Q: What does DFT (PBE) give for the (111) surface of NiSi2 in Fm-3m (6.2 Å film)?
A: The work function is 4.46 eV.
Measurements on NiSi2 (Fm-3m) find a work function of 5.03 eV.

Q: What does DFT (PBEsol) give for a (001) slab of SnAgAu2 in Cmcm (4.9-Å-thick slab)?
A: The work function is 4.61 eV.

Q: What does DFT (PBEsol) give for the (100) surface of Fe2As in P4/nmm (8.9 Å film)?
A: The work function is 4.66 eV.

Q: What does r2SCAN+rVV10 give for a 2D sheet of SnPbSe3 in P3m1 (2L) (remark: doubtful)?
A: The work function is 5.95 eV.

Q: What does DFT (PBEsol) give for the (10-10) surface of PdNi in R-3m (4.6 Å film)?
A: The work function is 5.04 eV.

Task: estimate the DFT (PBE) result for a (001) slab of HgGa in P2_13 (11.4-Å-thick slab).
Answer: work function 4.14 eV

Task: estimate the DFT-LDA result for a (110) slab of Sn4Pt in Ccce (11.2-Å-thick slab).
Answer: work function 4.38 eV
Experimentally, Sn4Pt (orthorhombic Sn4Pt, Ccce) has a work function of 4.7 eV (film, (010) face, photoemission secondary electron cut-off).

Q: What does DFT (r2SCAN) give for the (110) surface of HfTiSi2 in P21/m (6.0 Å film)?
A: The work function is 3.33 eV.

Task: estimate the PW91 result for a (0001) slab of Pt2Si3 in P6_3/mmc (12.0-Å-thick slab).
Answer: work function 4.34 eV

Q: What does DFT (PBE) give for a (100) slab of BiCa2 in I4/mmm (12.1-Å-thick slab)?
A: The work function is 3.03 eV.

Q: What does DFT (PBEsol) give for bismuth substituting for zirconium in a sheet of zirconium diselenide (substituted fraction x = 1/12)?
A: The work function is 6.15 eV.

Q: What does DFT (PBE) give for a (111) slab of bcc tungsten (10.1-Å-thick slab)?
A: The work function is 4.22 eV.
When the (111) surface of W (Im-3m) is measured, the work function is 4.36 eV ((111) face).

Task: estimate the DFT-LDA result for a (001) slab of ordered PdGe0.5Si0.5 in P2_1/m (12.6-Å-thick slab).
Answer: work function 4.76 eV

Q: What does DFT (PBEsol) give for a 2D sheet of ScSbSTe2 in R3m (2L) (remark: doubtful)?
A: The work function is 3.26 eV.

Q: What does DFT-LDA give for a 2D sheet of alpha-titanium trichloride (2L)?
A: The work function is 5.39 eV.

Q: What does DFT (r2SCAN) give for the (100) surface of D023 ZrAl3 in I4/mmm (10.0 Å film)?
A: The work function is 4.34 eV.
As measured, ZrAl3 (phase not stated) has a work function of 3.31 eV (1400 K, approximate).

Task: estimate the AM05 result for a (001) slab of Al4Ni3 in C2/m (9.1-Å-thick slab).
Answer: work function 4.20 eV

Q: What does DFT (r2SCAN) give for a (001) slab of Ta3Ge5Si in C2 (20.3-Å-thick slab)?
A: The work function is 4.51 eV.

Q: What does DFT (PBE) give for a sheet of TaW3S8?
A: The work function is 5.76 eV.

Q: What does vdW-DF2 give for a 2D sheet of WNbS3Se in C2/m (1 monolayer) (remark: doubtful)?
A: The work function is 5.99 eV.

Task: estimate the DFT (PBE) result for a (11-20) slab of NiCoSi4 in R-3m (7.5-Å-thick slab).
Answer: work function 4.84 eV

Q: What does DFT-LDA give for a (0001) slab of Ru3Fe in P6_3/mmc (10.4-Å-thick slab) (remark: doubtful)?
A: The work function is 5.34 eV.

Task: estimate the RPBE result for a (010) slab of ordered Zr0.5Ti0.5Si in Pmc2_1 (5.2-Å-thick slab).
Answer: work function 3.52 eV

Q: What does DFT (PBEsol) give for a (100) slab of Al4Ag3 in C2/m (5.7-Å-thick slab)?
A: The work function is 4.22 eV.